Computed values

face-centered cubic Pb by rev-vdW-DF2 → longitudinal acoustic velocity (v_L) 2.31 km s⁻¹, shear wave velocity 1.04 km s⁻¹, T_Debye 109 K [expt.: longitudinal speed of sound 2.07 km/s, transverse speed of sound 0.7 km/s (isotropic), Debye temperature 88 K (approximate value)]
half-Heusler TiCoSb (F-43m) by BLYP → longitudinal acoustic velocity (v_L) 5.44 km s⁻¹, shear wave velocity 3.02 km s⁻¹, T_Debye 383 K [expt.: longitudinal speed of sound 5.691 km/s (half-Heusler, ceramic), transverse speed of sound 3.23 km/s (half-Heusler, ceramic), Debye temperature 417 K (half-Heusler, from elastic constants, sound velocity measurement)]
LaFe4Sb12 (Im-3) by r2SCAN+D4 → longitudinal acoustic velocity (v_L) 4.58 km s⁻¹, shear wave velocity 2.89 km s⁻¹, T_Debye 334 K [expt.: longitudinal speed of sound 4.6 km/s (skutterudite, 298 K, 99% dense), transverse speed of sound 2.71 km/s (skutterudite, 298 K, 99% dense), Debye temperature 305 K]
EuZn2P2 (P-3m1) by LDA → longitudinal acoustic velocity (v_L) 4.79 km s⁻¹, shear wave velocity 2.70 km s⁻¹, T_Debye 338 K
zinc-blende GaP by LAK → longitudinal acoustic velocity (v_L) 6.32 km s⁻¹, shear wave velocity 3.74 km s⁻¹, T_Debye 445 K [expt.: longitudinal speed of sound 6.3 km/s, transverse speed of sound 3.75 km/s, Debye temperature 456 K (zincblende)]
α-Bi2O3 (P2_1/c) by r2SCAN → longitudinal acoustic velocity (v_L) 3.20 km s⁻¹, shear wave velocity 1.81 km s⁻¹, T_Debye 230 K [expt.: Debye temperature 316 K (α)]
Ti2AlN (P6_3/mmc) by vdW-DF2 → longitudinal acoustic velocity (v_L) 8.27 km s⁻¹, shear wave velocity 5.07 km s⁻¹, T_Debye 695 K [expt.: longitudinal speed of sound 8.553 km/s (polycrystal, resonant ultrasound spectroscopy), transverse speed of sound 5328 m/s, or 5.328 km/s (211 MAX phase), Debye temperature 761 K (211 MAX phase, calorimetric)]
rock-salt EuTe (Fm-3m) by rVV10 → longitudinal acoustic velocity (v_L) 3.24 km s⁻¹, shear wave velocity 1.91 km s⁻¹, T_Debye 187 K [expt.: Debye temperature 134 K (NaCl type, diffraction, from X-ray Debye-Waller factors)]
CsCl-type CsI (Pm-3m) by revPBE+D3 → longitudinal acoustic velocity (v_L) 2.09 km s⁻¹, shear wave velocity 1.24 km s⁻¹, T_Debye 111 K [expt.: longitudinal speed of sound 2.212 km/s (CsCl structure, polycrystal, derived from elastic constants and density, VRH average), transverse speed of sound 1.276 km/s (CsCl type, 286 K, Hill average of single-crystal elastic constants, ultrasonic pulse), Debye temperature 115 K (from elastic constants)]
Ti2CS (P6_3/mmc) by r2SCAN+rVV10 → longitudinal acoustic velocity (v_L) 9.06 km s⁻¹, shear wave velocity 5.54 km s⁻¹, T_Debye 786 K [expt.: longitudinal speed of sound 8180 m/s, or 8.18 km/s (polycrystal), transverse speed of sound 5248 m/s (polycrystal), Debye temperature 765 K (hexagonal 211 MAX phase, ceramic, calorimetric, specific heat)]
spinel MnCr2S4 (Fd-3m) by revPBE → longitudinal acoustic velocity (v_L) 5.75 km s⁻¹, shear wave velocity 3.03 km s⁻¹, T_Debye 378 K
rock-salt RbI (Fm-3m) by r2SCAN → longitudinal acoustic velocity (v_L) 2.30 km s⁻¹, shear wave velocity 1.26 km s⁻¹, T_Debye 107 K [expt.: longitudinal speed of sound 2.231 km/s (NaCl structure, polycrystal, derived from elastic constants and density, VRH average), transverse speed of sound 1.198 km/s (298 K), Debye temperature 106 K (NaCl type, calorimetric)]
BaMn2Sb2 (I4/mmm) by optB88-vdW → longitudinal acoustic velocity (v_L) 3.35 km s⁻¹, shear wave velocity 1.81 km s⁻¹, T_Debye 200 K [expt.: Debye temperature 207 K (tetragonal ThCr2Si2-type, calorimetric, PPMS calorimetry)]
full-Heusler Ni2HfSn (Fm-3m) by revPBE → longitudinal acoustic velocity (v_L) 4.36 km s⁻¹, shear wave velocity 2.05 km s⁻¹, T_Debye 268 K [expt.: Debye temperature 280 K (Heusler)]
alpha-Sb2Te3 by rVV10 → longitudinal acoustic velocity (v_L) 3.19 km s⁻¹, shear wave velocity 1.83 km s⁻¹, T_Debye 180 K [expt.: longitudinal speed of sound 2900 m/s (bulk reference value), transverse speed of sound 1.75 km/s (polycrystal, 300 K, resonant ultrasound), Debye temperature 160 K]
A15 Nb3Al (Pm-3n) by revPBE+D3 → longitudinal acoustic velocity (v_L) 5.65 km s⁻¹, shear wave velocity 2.51 km s⁻¹, T_Debye 321 K [expt.: longitudinal speed of sound 5.76 km/s (polycrystal, 300 K), Debye temperature 283 K (A15)]
kagome Fe3Sn2 by BEEF-vdW → longitudinal acoustic velocity (v_L) 4.48 km s⁻¹, shear wave velocity 2.60 km s⁻¹, T_Debye 336 K
Ni (Fm-3m) by vdW-DF3-opt2 → longitudinal acoustic velocity (v_L) 6.12 km s⁻¹, shear wave velocity 3.30 km s⁻¹, T_Debye 493 K [expt.: longitudinal speed of sound 6.04 km/s (polycrystal, 295 K), transverse speed of sound 3000 m/s (298 K), Debye temperature 375 K (fcc, mean value)]
rock-salt EuO by r2SCAN+D4 → longitudinal acoustic velocity (v_L) 4.73 km s⁻¹, shear wave velocity 2.76 km s⁻¹, T_Debye 361 K [expt.: Debye temperature 350 K (single crystal, from elastic constants, from ultrasonic elastic constants at 78 K)]
YbB6 (Pm-3m) by LDA → longitudinal acoustic velocity (v_L) 6.86 km s⁻¹, shear wave velocity 3.75 km s⁻¹, T_Debye 524 K [expt.: Debye temperature 265 K (298 K, from elastic constants, derived from measured elastic constants)]
KAl3(SO4)2(OH)6 (R-3m) by LDA → longitudinal acoustic velocity (v_L) 7.34 km s⁻¹, shear wave velocity 4.51 km s⁻¹, T_Debye 708 K
CsOs2O6 (Fd-3m) by r2SCAN+rVV10 → longitudinal acoustic velocity (v_L) 5.83 km s⁻¹, shear wave velocity 3.37 km s⁻¹, T_Debye 458 K [expt.: Debye temperature 232 K (β-pyrochlore)]
Na2Ti2As2O (I4/mmm) by LDA → longitudinal acoustic velocity (v_L) 5.41 km s⁻¹, shear wave velocity 2.97 km s⁻¹, T_Debye 378 K
PdPb2 (I4/mcm) by OFR2 → longitudinal acoustic velocity (v_L) 2.91 km s⁻¹, shear wave velocity 1.27 km s⁻¹, T_Debye 149 K [expt.: Debye temperature 152 K (calorimetric, low-temperature specific heat)]